Calculated properties

GGA-PBEsol run on w-BN(11-20) (P6_3mc, #186), 6.4 Å film finished: calculated minimum vertical band gap = 3.958 eV [experiment: BN (hexagonal (layered), P63/mmc): smallest direct gap = 6.42 eV (film, 300 K, photocurrent excitation spectroscopy)]
GGA-PBEsol run on orthorhombic RhTe2(100) (Pnnm, #58), 13.5 Å film (remark: doubtful) finished: D(E) averaged from about 0.2 eV below to about 0.2 eV above EF = 0.791 states/eV per atom
PBE+D3(BJ) run on PdTa2N3Br3 (Cm) finished: a-axis lattice constant = 12.25 angstrom, b-axis length = 3.220 angstrom, c lattice constant = 8.904 angstrom
PBEsol+D3(BJ) run on monoclinic Ge2O12SiSn3 (P2, #3) (remark: doubtful: it includes the strain energy of another functional's geometry) finished: ΔHf = -1.75 eV per atom